Computed values

| crystal | space group | system | method | remark | result | measured |
|---|---|---|---|---|---|---|
| SnP | I4mm | (110) surface, 13.5 Å film | PBEsol+D3 | - | work function 4.3 eV | - |
| HfZrSe4 | No. 164 | Sb(Se) (site 4 of 4), Sb doping level: 12.5% | LDA+SOC | - | calculated gap between filled and empty levels 0.000 eV | - |
| Ag2Al5 | R-3m | neutral Ag interstitial, 28-atom cell | SCAN | - | density of states within about 0.4 eV of the Fermi level 0.320 states/eV per atom | - |
| AuCuFe2Bi2 | - | (001) slab, roughly 8 Å in thickness, outermost Bi sites occupied by P | DFT-PBEsol | - | work function 4.4 eV | - |
| ZrTa6 | No. 148 | - | EAM (force field) | - | volume 19 Å³/atom | - |
| ScAl5In2N8 | No. 10 | - | DFT (LDA) | doubtful: it includes the strain energy of another functional's geometry | energy of mixing from Sc3InN4 and Al3InN4 in the R-3m structure 21.51 meV/atom | - |
| fcc Cu (311) surface | - | 4.3 Å thick layer | DFT-PBEsol | - | surface energy 1.9 J/m2 | Cu (Fm-3m): mean surface energy 1.7 J/m² (solid-vapor) |
| B4 ZnO (10-10) surface | - | 5.6 Å thick layer | PBE+U | - | ionization energy 6.3 eV | ionisation energy 7.82 eV ((10-10) face) |
| gamma-In2S3 | P-3m1 | sheet, 2 layers | PBE+D3(BJ) | - | electron affinity 5.9 eV | - |
| Li2ClF | No. 123 | - | MACE-MPA-0 (machine-learned potential) | doubtful: the cell and its end members may not have kept one structure | energy of mixing from LiF and LiCl in the Fm-3m structure 170.1 meV/atom | - |
| L11 AgSbTe2 | - | neutral V(Te), 28-atom supercell | DFT (r2SCAN) | - | mean outward shift of the defect site's first shell of neighbours -0.135 Å; largest shift of a host atom 0.302 Å | - |
| YAlO3 | R-3c | - | DFT (LDA) | - | volume 10 Å³/atom | YAlO3 (P63/mmc): volume 12.34 Å³/atom (diffraction) |